Computed values

tetragonal BeMgGe2As4 (space group I-4), with the lattice vectors of MgBeSn2As4 / SOGGA11 / frequency of the lowest Γ-point optical mode (negative values denote imaginary frequencies) 66.87 1/cm
In3GaSe2S2 (space group Cm) / rVV10 (remark: without LO-TO splitting) / highest Γ-point phonon frequency 269 1/cm
tetragonal Sr-Ti-Pt-In compound SrTiPt2In (space group I-4m2) / DFT-PBEsol / electronic density of states near the Fermi level (within about 0.2 eV) 1.022 states/eV per atom / Hill-averaged shear modulus GH 21.67 GPa / Hill-averaged Young's modulus 60.91 GPa / stiffness matrix element C11 114.5 GPa / stiffness matrix element C12 96.94 GPa / stiffness matrix element C13 95.42 GPa
HfTiNb8 (space group Cmmm), +1.5% biaxial strain in the (010) plane / HSE03 (remark: doubtful) / elastic strain energy 2.317 meV atom⁻¹
tetragonal zircon bismuth vanadate / OFR2 / atomic volume 14.2 Å^3/atom [experiment: volume 14.63 Å³/atom (diffraction)]
Ge7Si3 (space group R3m) / MVS / mh* (harmonic average over directions) 0.167 m0
MoPt2-type Pt2W, pressure: 4 GPa / AM05 / atomic volume 14.7 Å^3/atom
orthorhombic Ca2Pd4SiGeBi2 (space group Amm2) / vdW-DF-cx (remark: doubtful: it includes the strain energy of another functional's geometry) / formation energy -0.59 eV atom⁻¹
cubic Ti-Pt-Ga compound Ti6PtGa (space group Pm-3) / PBEsol+DMFT / theoretical bandgap 0.00 eV
FeSi (space group Pm-3m), -1% biaxial strain in the (110) plane / DFT-HSE06 / elastic strain energy 3.151 meV atom⁻¹ / mean biaxial stress (tension positive) -5.259 GPa
tetragonal LiRb2TeH (space group P4/mmm) / PET-OMat-S (machine-learned potential) / Hill-averaged shear modulus GH 8.51 GPa / Hill-averaged Young's modulus 21.73 GPa / stiffness matrix element C11 35.11 GPa / stiffness matrix element C12 -2.36 GPa / stiffness matrix element C13 14.49 GPa / stiffness matrix element C33 22.95 GPa
orthorhombic K3AgCl4 (potassium silver chloride) (space group Cmmm), with the lattice vectors of K3NaCl4 / evGW0@r2SCAN / theoretical bandgap 5.95 eV
TiCoCuGa (space group F-43m), at 4 GPa / PET-OMat-S (machine-learned potential) / atomic volume 12.7 Å^3/atom
Y2S2Se (space group Immm), +2.25% shear strain between [010] and [100] / DFT-PBEsol / frequency of the lowest Γ-point optical mode (negative values denote imaginary frequencies) 57.40 1/cm
Mg4PtZnGe2 (space group P-6m2) / DFT-HSE06 / formation energy -0.27 eV atom⁻¹
tetragonal cobalt distannide (space group I4/mcm), uniaxial strain ∥ [110]: +1.5% / DFT-PBEsol / atomic volume 17.9 Å^3/atom [experiment: unstrained CoSn2 (I4/mcm): volume 18.42 Å³/atom (diffraction)]